Li5Al4 [P-3m1], (10-10) surface, 15.4 Å film by PBE -> work function Φ 3.09 eV
MnP-type SnPd(100) slab, 12.3 Å film by PBE -> work function Φ 4.32 eV
monoclinic Ni5Ba2Ge4(100) slab [C2/m], 10.8 Å film by r2SCAN -> work function Φ 2.93 eV
orthorhombic MoTi(010) slab [Cmmm], 18.4 Å film by r2SCAN -> work function Φ 4.78 eV
tetragonal NiPd2IrGe2(100) slab [P4/nmm], 5.6 Å film by PBE -> work function Φ 4.78 eV
orthorhombic CrB4 (chromium tetraboride) [Immm], (110) surface plane, 9.7 Å film by LDA -> work function Φ 5.51 eV
TiN (titanium(III) nitride), slab cut parallel to the (110) plane, about 9 Å thick, with Ta for the outermost Ti by PBE -> work function Φ 4.16 eV
monoclinic CuAg2Co(010) slab [C2/m], 4.0 Å film by PBEsol -> work function Φ 4.42 eV
hexagonal GaSe (gallium monoselenide) [P6_3/mmc], (11-20) surface plane, 3.8 Å film by AM05 -> work function Φ 4.25 eV; vs measured: GaSe (P-6m2): work function = 5.2 eV (ultraviolet photoemission in ultrahigh vacuum)
hcp Au [P63/mmc], (0001) surface, 21.9 Å film by PBE -> work function Φ 5.19 eV; vs measured: Au (Fm-3m): work function = 5.3 eV (approximate)
tetragonal NbTa2C3(001) slab [I4/mmm], 13.3 Å film by PBE -> work function Φ 3.68 eV
orthorhombic Mo2W(100) slab [Fmmm], 7.8 Å film by r2SCAN -> work function Φ 4.11 eV